Calculated properties

TaAsP in C2/m by PET-OMat-S (machine-learned potential) -> lowest optical phonon at the zone centre (negative if imaginary) 116.5 cm⁻¹
A15 trivanadium silicide in #223, neutral vanadium monovacancy (v_V), silicon-rich, 32 atoms/cell by PET-MAD-S 1.6 (machine-learned potential) -> formation energy 1.82 eV
3R-MoSSe in #160 by PBE+D3(BJ) -> lattice constant a 3.215 Å, lattice constant c 18.37 Å, density 6.271 g/cm³, mean distance to the nearest neighbour 2.443 Å, mean spacing of the layers 6.122 Å
(100)-oriented ordered Zr₀.₅Ti₀.₅Si surface in #31, 3.7 Å slab by DFT-PBEsol -> density of states within about 0.2 eV of the Fermi level 0.733 states/eV per atom
ordered Sn₀.₅Ge₀.₅O₂ in #14 by HSE06@PBE -> computed smallest direct gap 2.011 eV
Ti₅Al₂C₃ in #166, Hf atom occupying a Ti lattice site (HfTi) (site 1 of 3), 1/20 substitution by DFT (LDA) -> lattice constant a 3.036 Å, lattice constant c 47.92 Å, mean distance from the doped site to its 6 nearest neighbours 2.220 Å, change in volume per atom 1.221 %
(100)-oriented Ga₂AlAsSb₂ surface in #44, 4.3 Å slab by DFT-r2SCAN -> mean distance to the nearest neighbour 2.512 Å, distance between the film's outermost nuclei 3.639 Å, shortest distance between two atoms 2.387 Å
(010)-oriented GaAlS₃ surface in #8, 7.2 Å slab by PBE+D3(BJ) -> electron affinity 3.99 eV
antiperovskite La₃AlC by DFT-PBE -> density of states within about 0.4 eV of the Fermi level 0.783 states/eV per atom
Ba₂SrHf₂TiO₉ in #65 by rSCAN -> computed band gap 2.90 eV
Sc₂InN₃ in #164, Zn atom occupying an In lattice site (ZnIn), +3% biaxial strain in the (0001) plane (cubic {111}), 1 in 4 substituted by DFT (LDA) (remark: doubtful: the moment doesn't fit the electron count, so bands are partly filled on this k-mesh) -> net spin moment of the cell 0.517 μB, largest spin moment on one atom 0.047 μB
BZO in #140 by DFT-PBE -> lattice constant a 5.981 Å, lattice constant c 8.458 Å
LaCu₂Sn₂ in #129, Sb atom occupying a Sn lattice site (SbSn) (5-fold site), Sb doping level: 12.5% by LAK -> density of states within about 0.4 eV of the Fermi level 0.289 states/eV per atom
Tl2ClI in Amm2, sheet, 1 layer by DFT (LDA) (remark: doubtful) -> electron affinity 3.16 eV
LiZnPTe₄ in #82 by DFT-r2SCAN -> mean electron effective mass 0.68 m_e
Zn₆P₃I₂Cl, freestanding sheet by DFT-PBEsol (remark: doubtful) -> electron affinity 3.15 eV
La₃Ag₂Au₂Sn₄ in #44 by PET-MAD-S 1.6 (machine-learned potential) -> formation energy -0.71 eV/atom
AgCuAl₂ in #160, Au atom occupying a Cu lattice site (AuCu), Au doping level: 25% by DFT-PBE -> lattice constant a 2.910 Å, lattice constant c 26.09 Å, mean distance from the doped site to its 12 nearest neighbours 2.823 Å, change in volume per atom 2.264 %
Hf3As2S3 in P-62m, (10-10) surface, 6.2 Å film by DFT-PBE -> surface energy 1.52 J/m2
In₂Ga₃Sc₃N₈ in #6 by DFT-r2SCAN -> volume 13.5 Å³/atom
scotlandite (lead(II) sulfite) by DFT-PBE -> volume 15.5 Å³/atom; vs expt.: volume 14.77 Å³/atom (diffraction)
MgAg₂ in #227 by DFT (LDA) -> density 7.325 g/cm³, mean distance to the nearest neighbour 2.834 Å, lattice constant a 7.579 Å, mean distance from Ag to its 6 nearest neighbours 2.679 Å
ordered ZnS₀.₅Se₀.₅ in #8, neutral Zn monovacancy (VZn) (site 1 of 6), simulation box of 36 atoms by DFT-PBEsol -> mean outward shift of the defect site's first shell of neighbours -0.147 Å, largest shift of a host atom 0.182 Å
ordered Hf₀.₇₅Zr₀.₂₅Mo₂ in #160, neutral Hf monovacancy (VHf) (next to 3 Hf, 12 Mo and 1 Zr), simulation box of 36 atoms by DFT-r2SCAN -> density of states within about 0.4 eV of the Fermi level 0.673 states/eV per atom